First-principles data

KInCl3 (space group R-3) was studied in DFT (r2SCAN), where its unit-cell edge length a equals 7.800 Å and its cell length c equals 17.80 Å.
Within DFT (PBEsol), the S_Bi defect in Ba₂SrNBi (space group P2/m) (sublattice concentration 1/6) is found to have a unit-cell edge length a of 5.142 Å, a cell length b of 5.624 Å, a cell length c of 5.332 Å and an atomic volume change ΔΩ/Ω_0 of -0.965 %.
AgBC₄N₄ (space group P4̄3m) was studied in hybrid DFT (HSE06), where its unit-cell edge length a equals 5.783 Å, its density equals 1.913 g/cm3, its mean distance to the closest neighbouring atom equals 1.306 Å and its Ag–neighbour distance averaged over the 4 closest atoms equals 2.274 Å. Experimentally, it has a = 5.732 Å (single crystal, single-crystal X-ray diffraction) and a density of 1.964 g/cm³ (cubic, X-ray density).
The Pd_Ir defect (site 1 of 3) in La₂ScIr₄Sb₃ (space group C222) (sublattice concentration 1/12) was studied in DFT (r2SCAN), where its unit-cell edge length a equals 6.180 Å, its cell length b equals 6.244 Å, its cell length c equals 11.24 Å, its mean dopant-site bond length (CN = 4) equals 2.632 Å and its atomic volume change ΔΩ/Ω_0 equals 0.780 %.
Fe substituting for Rh (site 1 of 2) in MoRh2 (space group Pnma) (1 in 16) was studied in DFT (r2SCAN), where its unit-cell edge length a equals 4.743 Å, its cell length b equals 4.320 Å, its cell length c equals 8.238 Å, its mean dopant-site bond length (CN = 12) equals 2.682 Å and its atomic volume change ΔΩ/Ω_0 equals -0.925 %.
The Bi_Te defect (site 2 of 7) in ordered Cd₀.₁₂₅Zn₀.₈₇₅Se₀.₁₂₅Te₀.₈₇₅ (space group P1) (sublattice concentration 1/14) was studied in DFT (r2SCAN), where its unit-cell edge length a equals 4.272 Å, its cell length b equals 8.358 Å, its cell length c equals 13.52 Å, its mean dopant-site bond length (CN = 4) equals 2.706 Å and its atomic volume change ΔΩ/Ω_0 equals 0.297 %.
Within DFT (r2SCAN), the Sb_Se defect (site 2 of 3) in CdZn₅Se₃Te₃ (space group Cm) (sublattice concentration 1/9) is found to have a unit-cell edge length a of 15.68 Å, a cell length b of 4.241 Å, a cell length c of 10.09 Å, a mean dopant-site bond length (CN = 4) of 2.660 Å and an atomic volume change ΔΩ/Ω_0 of 1.185 %.
Within DFT (r2SCAN), Ti substituting for Zn in Cu2ZnGeTe4 (space group I-42m) (1 in 4) is found to have a unit-cell edge length a of 6.061 Å, a cell length c of 11.99 Å, a mean dopant-site bond length (CN = 4) of 2.659 Å and an atomic volume change ΔΩ/Ω_0 of 1.144 %.
A vanadium-on-Ti substitution in 1T-TiTe₂ (space group P3̄m1) (sublattice concentration 1/9) was studied in r2SCAN+D3(BJ), where its unit-cell edge length a equals 3.772 Å, its cell length c equals 6.549 Å, its mean dopant-site bond length (CN = 6) equals 2.755 Å and its atomic volume change ΔΩ/Ω_0 equals -0.460 %.
The Zr_In defect in CsCl-type RhIn (space group Pm3̄m) (doped with 6.25% zirconium) was studied in DFT (r2SCAN), where its unit-cell edge length a equals 3.208 Å, its mean dopant-site bond length (CN = 8) equals 2.775 Å and its atomic volume change ΔΩ/Ω_0 equals 0.356 %.
P substituting for As in EuAuAs (space group P63/mmc) (1 in 8) was studied in DFT (PBEsol), where its unit-cell edge length a equals 4.395 Å, its cell length c equals 8.018 Å, its mean dopant-site bond length (CN = 3) equals 2.446 Å and its atomic volume change ΔΩ/Ω_0 equals -0.730 %.
ScRhNi₄ (space group F4̄3m) was studied in DFT (PBEsol), where its unit-cell edge length a equals 6.650 Å.